Simulation summary

Bi2Ge2PoTe4 (R3m) by r2SCAN+D4, harmonic => lowest zone-center optical phonon frequency from r2SCAN (imaginary modes shown as negative) 23 cm^-1, highest Γ-point phonon frequency without LO-TO splitting (r2SCAN) 176 cm^-1, lowest cell-doubling phonon frequency (r2SCAN, negative if imaginary) 10 cm^-1, wavenumber of the largest imaginary mode at the r²SCAN level (written as negative, 0 if absent) 0 cm^-1, highest r2SCAN phonon frequency 176 cm^-1, ⟨ωph⟩ (r2SCAN) 84 cm^-1
Na2GeOS2 (No. 36) by r²SCAN => theoretical density 2.64 g/cc, formation energy ΔEcp relative to the most competing phases -8 meV/atom, E_coh 3.80 eV atom⁻¹
BaZnPH (No. 129) by derived from G0W0 from HSE06 => band gap increase from HSE06 to G0W0 0.41 eV
TaCoOsGe (No. 216) by r²SCAN => compression modulus 246 GPa
CeRuSi (No. 129) by r²SCAN => calculated bandgap 0.00 eV; vs experiment: band gap = 0 eV (a metal, no gap)
Na2RuTaO6 (No. 14) by r²SCAN => theoretical density 6.29 g/cc, E_coh 5.48 eV atom⁻¹
magnesium sulphate (No. 215) by HSE => heat of formation -1.85 eV atom⁻¹; vs experiment: MgSO4 (phase not stated): formation enthalpy = -1283.7 kJ/mol (298.15 K)
(C3H4N2)(C2N2S4) (No. 1) by r2SCAN+D3 => cell volume per atom 15.2 Å^3/atom
MgBe2N2 (No. 164) by r2SCAN+rVV10 => theoretical density 3.10 g/cc, formation energy ΔEcp relative to the most competing phases -99 meV/atom, E_coh 5.10 eV atom⁻¹
MnNiIn (P63/mmc) by r²SCAN => cell volume per atom 15.3 Å^3/atom
CuCoF6 (No. 149) by HSE => heat of formation -1.83 eV atom⁻¹
titania (No. 5) by r2SCANh => calculated minimum vertical gap between the valence and conduction bands 4.29 eV, theoretical density 3.45 g/cc, formation energy ΔEcp relative to the most competing phases 75 meV/atom; vs experiment: TiO2 (anatase, I41/amd): smallest direct gap = 3.5 eV; TiO2 (α): density = 4.14 g/cm³
Ba2LaAl2NbO9 (No. 164) by r²SCAN => heat of formation -3.31 eV atom⁻¹
DyMn4O8 (Cm) by r²SCAN => heat of formation -2.40 eV atom⁻¹
La2MgNiO6 (No. 148) by GGA-PBE => magnetization M 0.00 μ_B/atom
Ba2Mg14Ru3 (R-3m) by r²SCAN => cell volume per atom 22.8 Å^3/atom
Mg2Ru5Sn3 (No. 12), compare: mixture by GGA-PBEsol => GGA-PBEsol atomic volume 15.58 Å^3/atom, formation energy calculated with the PBEsol functional -0.115 eV atom⁻¹
CsRb2As (No. 225) by r²SCAN => theoretical density 4.02 g/cc, formation energy ΔEcp relative to the most competing phases 12 meV/atom, E_coh 1.66 eV atom⁻¹
AlCrF5 (Immm) by r2SCAN+U+rVV10 => cell volume per atom 11.8 Å^3/atom
NaCuS (No. 194) by r²SCAN => heat of formation -0.80 eV atom⁻¹
MgFeCo2 (No. 225) by r²SCAN => magnetization M 1.34 μ_B/atom
KIrAs (No. 129) by optB86b-vdW => magnetization M 0.00 μ_B/atom
spinel disodium tungstate by r2SCANh => calculated minimum vertical gap between the valence and conduction bands 6.67 eV, calculated band gap with SOC 6.65 eV, theoretical density 5.23 g/cc, formation energy ΔEcp relative to the most competing phases -78 meV/atom
BaBeSi2O6 (No. 4) by r²SCAN => calculated bandgap 6.19 eV
RbMnCrSe2 (No. 156) by r²SCAN => maximum local moment m_max 4.04 Bohr magnetons, Js 0.00 T, energy of the lowest non-ferromagnetic order relative to the ferromagnetic state -374 meV per magnetic atom
Ni3I2O12 (No. 147) by r²SCAN => maximum local moment m_max 1.64 Bohr magnetons, Js 0.00 T, energy of the lowest non-ferromagnetic order relative to the ferromagnetic state -4 meV per magnetic atom
NaVCl3 (No. 62) by r2SCAN+U => maximum local moment m_max 2.51 Bohr magnetons, Js 0.00 T, energy of the lowest non-ferromagnetic order relative to the ferromagnetic state -1 meV per magnetic atom
CaMnCoGe2 (No. 123) by r²SCAN => cell volume per atom 17.3 Å^3/atom
L12 Pd3Sn (Pm-3m) by PET-MAD, in a cluster expansion on structures that the potential relaxed and DFT didn't => order–disorder Tc (MLIP cluster expansion) 2400 K, temperature at which the structure becomes fully disordered in a cluster expansion trained on machine-learning potential energies 2540 K, antisite fraction at 1000 K from an MLIP-based cluster expansion 0.0 %, energy of ordering from the cluster expansion of a machine-learned force field 171 meV/atom
Ba2ScUO6 (No. 225) by r²SCAN => heat of formation -3.58 eV atom⁻¹
AgYW2O8 (P-1) by r²SCAN => calculated bandgap 1.96 eV
scandium orthotantalate (No. 4) by r²SCAN => heat of formation -3.45 eV atom⁻¹